DFT results

r2SCAN predicts that hexagonal Mg2Cu [P6_222, no. 180] (+2% uniaxial deformation along [1-100], cell otherwise fixed) has a calculated band gap of 0.00 eV. In the lab, unstrained Mg2Cu (Fddd) shows a band gap of 0 eV (metallic, no gap).
rSCAN gives an isolated sheet of WMoSeS2Te (+1.6% uniaxial strain along the shortest lattice vector, other dimensions fixed) a calculated band gap of 1.51 eV.
PBEsol gives monoclinic YSc4In3N8 [Pm, no. 6] (-1% (001) biaxial strain) a hole mass (harmonic mean over directions) of 0.569 m_e, an energy relative to the unstrained cell of 3.423 meV/atom and a mean in-plane stress, positive in tension of -4.362 GPa.
PBEsol gives CuNi3In2 [P-6m2] (+1% biaxial strain in the (0001) plane) a calculated band gap of 0.00 eV.
r2SCAN predicts that RbNbS3 [Amm2] has a calculated smallest direct gap of 1.314 eV.
r2SCAN gives C40 TaGe2 (-1.5% (10-10) biaxial strain) a volume of 15.7 Å³ per atom. Measurements on unstrained TaGe2 (P6222) find a volume of 15.79 Å³/atom (diffraction).
revTPSS predicts that Os4Cd3Si3 [C2/m] (remark: doubtful: the average over energy may be far from the value at the Fermi level itself, and can even change the other way) has a density of states within about 0.2 eV of the Fermi level of 0.695 states/eV per atom.
MACE-MPA-0 (machine-learned potential) predicts that TaNb3V2C3 [Cm] has a volume of 13.1 Å³ per atom.
r2SCAN predicts that monoclinic HfTiMo2C4 [C2/m, no. 12] (-3% uniaxial deformation along [010], cell otherwise fixed) has a density of states within about 0.2 eV of the Fermi level of 0.260 states/eV per atom, an energy relative to the unstrained cell of 18.97 meV/atom and a uniaxial stress, positive in tension of -19.60 GPa.
HSEsol gives monoclinic Sc2GaAlO6 [Cm, no. 8] (in the In2GaAlO6 lattice) a calculated band gap of 5.09 eV.
PBE predicts that orthorhombic Ga2Al2P3As [Amm2, no. 38] (-1.2% uniaxial deformation along [010]) has a static dielectric constant of 12.1.
PET-MAD-S 1.6 (machine-learned potential) gives hexagonal NbAl5 [P6_322, no. 182] (remark: without LO-TO splitting) a highest zone-center phonon frequency of 361 cm⁻¹.
MACE-MPA-0 (machine-learned potential) predicts that Ag2GeO3 [Cmc21] (remark: without LO-TO splitting) has a highest zone-center phonon frequency of 706 cm⁻¹.
PBE predicts that orthorhombic ZrMoCo6 [Pmm2, no. 25] has a calculated band gap of 0.00 eV.
PBEsol predicts that monoclinic Cd5ZnSSe5 [Pm, no. 6] (remark: doubtful: it includes the strain energy of another functional's geometry) has a formation energy of -0.56 eV per atom.
PBE+D3(BJ) gives tetragonal LuOI [P4/nmm, no. 129] (+2% (001) biaxial strain) a mean in-plane stress, positive in tension of 2.983 GPa.